LiBaBO3 [P21/c], Zn substituting for B, 1 in 8 by B3LYP (remark: doubtful: the cell isn't fully relaxed) => calculated widest gap near the Fermi level 4.018 eV, calculated gap between filled and empty levels 1.869 eV, net spin moment of the cell 1 μB, largest spin moment on one atom 0.399 μB
As$_{2}$Ca$_{2}$Sr [P-3m1, trigonal], magnesium substituting for calcium ($\mathrm{Mg_{Ca}}$), substitution level 1/12 by hybrid DFT (HSE06) => calculated widest gap near the Fermi level 2.160 eV, calculated gap between filled and empty levels 2.160 eV
Cr$_{4}$MgMnSe$_{8}$ [I-4m2, tetragonal], cobalt substituting for chromium ($\mathrm{Co_{Cr}}$), substitution level 1/8 by GW (G0W0 from r²SCAN) => calculated widest gap near the Fermi level 1.438 eV, calculated gap between filled and empty levels 1.438 eV
Nb2Tl5S4Cl9 [Immm] by DD-r²SCANH => calculated widest gap near the Fermi level 3.233 eV, calculated gap between filled and empty levels 3.233 eV
In$_{4}$SSe$_{3}$ [P6$_{3}$mc, hexagonal], arsenic substituting for selenium ($\mathrm{As_{Se}}$) (site 3 of 3), substitution level 1/18 by B3LYP => calculated widest gap near the Fermi level 0.644 eV, calculated gap between filled and empty levels 0.382 eV, largest spin moment on one atom 0.257 μB
RbLi2F3 [I4/mmm] by B3PW91 => calculated widest gap near the Fermi level 9.803 eV, calculated gap between filled and empty levels 9.803 eV
BeTe$_{2}$Zn [I-42d, tetragonal], gallium substituting for zinc ($\mathrm{Ga_{Zn}}$), substitution level 1/8 by M08-HX => calculated widest gap near the Fermi level 1.777 eV, calculated gap between filled and empty levels 0.000 eV
Cs$_{2}$F$_{4}$OTe [Cmcm, orthorhombic] by hybrid DFT (HSE06) => calculated widest gap near the Fermi level 6.654 eV, calculated gap between filled and empty levels 6.654 eV
MgV2HfO6 [R3], neutral V vacancy (site 1 of 2), 40-atom cell by HSEsol => calculated widest gap near the Fermi level 2.137 eV, calculated gap between filled and empty levels 2.137 eV, net spin moment of the cell 11 μB, largest spin moment on one atom 1.631 μB
Ga$_{2}$MnSe$_{4}$ [I-4, tetragonal], chromium substituting for manganese ($\mathrm{Cr_{Mn}}$), substitution level 1/5 by r²SCAN+rVV10 => calculated widest gap near the Fermi level 0.565 eV, calculated gap between filled and empty levels 0.565 eV [experimental value: undoped Ga2MnSe4 (I-4): band gap = 2.5 eV (single crystal, 298 K, optical absorption edge)]
BiO$_{4}$Te [Cc, monoclinic], neutral tellurium vacancy ($\mathrm{V_{Te}}$) (3-fold site), simulation box of 24 atoms by evGW0@PBEsol (remark: doubtful) => calculated widest gap near the Fermi level 1.441 eV
AgAlGeS$_{4}$ [I-4, tetragonal], neutral germanium vacancy ($\mathrm{V_{Ge}}$), simulation box of 35 atoms by DFT (r2SCAN) => calculated widest gap near the Fermi level 2.212 eV, calculated gap between filled and empty levels 2.212 eV
BeCdTe$_{3}$Zn [P3m1, trigonal], neutral tellurium-on-cadmium antisite defect ($\mathrm{Te_{Cd}}$), simulation box of 24 atoms by hybrid DFT (HSE06) => calculated widest gap near the Fermi level 1.140 eV, calculated gap between filled and empty levels 1.140 eV
O$_{3}$SiZn [R3m, rhombohedral], gallium substituting for zinc ($\mathrm{Ga_{Zn}}$), substitution level 1/7 by GW (G0W0 from r²SCAN) => calculated widest gap near the Fermi level 2.249 eV, calculated gap between filled and empty levels 2.249 eV
CaO$_{3}$Sn [R-3, rhombohedral] by r²SCAN+rVV10 => calculated widest gap near the Fermi level 3.790 eV, calculated gap between filled and empty levels 3.790 eV [experimental value: band gap = 4.4 eV (powder, optical absorption)]
AgCNO [P2$_{1}$/m, monoclinic], chlorine substituting for oxygen ($\mathrm{Cl_{O}}$), substitution level 1/8 by DD-RSH-CAM => calculated widest gap near the Fermi level 3.170 eV, calculated gap between filled and empty levels 1.411 eV, net spin moment of the cell 1 μB, largest spin moment on one atom 0.281 μB
Ca$_{2}$Na$_{3}$O$_{6}$Ta [Fddd, orthorhombic] by HSE12s => calculated widest gap near the Fermi level 6.204 eV, calculated gap between filled and empty levels 6.204 eV
beta-CCuNS [P6$_{3}$mc, hexagonal] by MN12-SX => calculated widest gap near the Fermi level 3.205 eV, calculated gap between filled and empty levels 3.205 eV [experimental value: band gap = 3.6 eV]
CaMg3O4 [Cmmm], Y substituting for Ca, 1 in 6 by optB86b-vdW => calculated widest gap near the Fermi level 4.091 eV, calculated gap between filled and empty levels 0.000 eV
Al$_{4}$O$_{8}$Ti [C2/m, monoclinic], germanium substituting for aluminum ($\mathrm{Ge_{Al}}$) (4-fold site), substitution level 1/12 by hybrid DFT (HSE06) (remark: doubtful: a hybrid seldom loses a moment, so this one has probably kept a false state from its start) => calculated widest gap near the Fermi level 3.986 eV, calculated gap between filled and empty levels 0.000 eV, net spin moment of the cell 0.000 μB, largest spin moment on one atom 0.000 μB
MgZrNb2O8 [P2], Y substituting for Zr, 1 in 4 by Hartree-Fock (remark: doubtful: the cell isn't fully relaxed) => calculated widest gap near the Fermi level 5.175 eV
Cu$_{4}$Te$_{4}$Ti [I-42m, tetragonal], bismuth substituting for tellurium ($\mathrm{Bi_{Te}}$), substitution level 1/16 by DFT-PBEsol => calculated widest gap near the Fermi level 0.560 eV, calculated gap between filled and empty levels 0.000 eV
As$_{2}$BeK$_{4}$ [R-3m, rhombohedral] by DD-RSH-CAM => calculated widest gap near the Fermi level 2.213 eV, calculated gap between filled and empty levels 2.213 eV
Cd$_{2}$S$_{3}$TeZn$_{2}$ [Pm, monoclinic] by hybrid DFT (HSE06) => calculated widest gap near the Fermi level 1.650 eV, calculated gap between filled and empty levels 1.650 eV